LaMnAl₃ in Pm3̄m by M06-SX → average DOS within approximately ±0.4 eV of the Fermi level 0.216 states/eV per atom
Co2FeAl in Fm-3m by optB88-vdW → average DOS within approximately ±0.4 eV of the Fermi level 0.504 states/eV per atom, near-EF spin polarization -16.68 %, largest on-site spin moment 2.690 μB; vs lab value: CoFe0.5Al0.5 (Pm-3m): ordered moment = 2.68 μB (film, 10 nm, for Fe, 300 K, XMCD sum rules)
BaCu₂In in R3̄m, neutral V_Cu center, 32-atom cell by HISS → average DOS within approximately ±0.4 eV of the Fermi level 0.444 states/eV per atom
Ti₃B₄ in C2/m, Ag_Ti center (7-fold site), 1 in 15 by DFT-PBEsol → average DOS within approximately ±0.4 eV of the Fermi level 0.373 states/eV per atom
L21 NbRu₂Al by rev-vdW-DF2 → average DOS within approximately ±0.4 eV of the Fermi level 0.119 states/eV per atom
NiAl2O4 in I41/amd, Hf substituting for Al, 1 in 8 by DFT (r2SCAN) (remark: doubtful: the cell isn't fully relaxed) → average DOS within approximately ±0.4 eV of the Fermi level 0.186 states/eV per atom, near-EF spin polarization -100 %, cell spin magnetic moment 7 μB, largest on-site spin moment 1.584 μB
L10 AuCu in P4/mmm by r2SCAN+SOC → average DOS within approximately ±0.4 eV of the Fermi level 0.296 states/eV per atom
Ba₂NdCu₂NbO₈ in P4/mmm, Sr_Ba center, 1 in 4 by DFT-PBEsol → average DOS within approximately ±0.4 eV of the Fermi level 0.491 states/eV per atom, near-EF spin polarization 73.52 %, cell spin magnetic moment 5.157 μB, largest on-site spin moment 2.727 μB
ordered GaAs₀.₃₇₅Sb₀.₆₂₅ in P1, P_Sb center (site 5 of 5), 1 in 10 by r2SCAN+SOC → average DOS within approximately ±0.4 eV of the Fermi level 0.028 states/eV per atom
FePtPdNi in Amm2 by DFT (r2SCAN) → average DOS within approximately ±0.4 eV of the Fermi level 0.628 states/eV per atom, near-EF spin polarization -54.34 %, largest on-site spin moment 3.478 μB
Cu₂ZnO₄ in R3m, neutral V_O center (site 1 of 4), 28-atom cell by DFT (r2SCAN) → average DOS within approximately ±0.4 eV of the Fermi level 0.578 states/eV per atom
Sc₉Ga₃O₂ in P3̄m1 by DFT-PBEsol → average DOS within approximately ±0.4 eV of the Fermi level 0.828 states/eV per atom
Nb₄B₂SnGe in P6̄m2, neutral Sn_Ge center, 32-atom cell by hybrid DFT (HSE06) → average DOS within approximately ±0.4 eV of the Fermi level 0.393 states/eV per atom
ScAg8Zn4 in C2/m, neutral Zn-on-Ag antisite (14-fold site), 26-atom cell by HISS → average DOS within approximately ±0.4 eV of the Fermi level 0.335 states/eV per atom
IrB₃ in P6₃/mmc, Al_B center (6-fold site), 1 in 54 by DFT-PBEsol → average DOS within approximately ±0.4 eV of the Fermi level 0.412 states/eV per atom
ScZrCu10 in Pmmm, neutral Cu vacancy (site 1 of 5), 24-atom cell by optPBE-vdW → average DOS within approximately ±0.4 eV of the Fermi level 0.645 states/eV per atom
ZrPtSi₂ in Cmcm by SOGGA → average DOS within approximately ±0.4 eV of the Fermi level 0.255 states/eV per atom
MnAu₁₄Ge in Amm2, neutral Mnᵢ center, 32-atom cell by DFT (LDA) → average DOS within approximately ±0.4 eV of the Fermi level 0.384 states/eV per atom, near-EF spin polarization -17.25 %, cell spin magnetic moment 11.83 μB, largest on-site spin moment 4.043 μB
In₈N₃As₅ in I4̄m2, neutral V_As center (site 1 of 2), 32-atom cell by r2SCAN-L → average DOS within approximately ±0.4 eV of the Fermi level 0.177 states/eV per atom
FeCo₄Ga₃ in R3̄m, Ni_Co center (8-fold site), 1 in 16 by DFT-PBEsol → average DOS within approximately ±0.4 eV of the Fermi level 0.595 states/eV per atom, near-EF spin polarization -1.77 %, cell spin magnetic moment 21.54 μB, largest on-site spin moment 2.774 μB
Rh₂Pt in P3̄m1, Ir_Pt center, 1 in 9 by MS-B86bl → average DOS within approximately ±0.4 eV of the Fermi level 1.428 states/eV per atom
Y₃Pd₁₂Bi in P4/mmm, neutral V_Pd center (site 5 of 5), 32-atom cell by hybrid DFT (HSE06) → average DOS within approximately ±0.4 eV of the Fermi level 0.245 states/eV per atom
ScRh₂CoC in P4/mmm, Pd_Rh center, 1 in 12 by DFT (r2SCAN) → average DOS within approximately ±0.4 eV of the Fermi level 0.396 states/eV per atom
Ti₆CoSb₂ in P6̄2m by HSE03 → average DOS within approximately ±0.4 eV of the Fermi level 0.729 states/eV per atom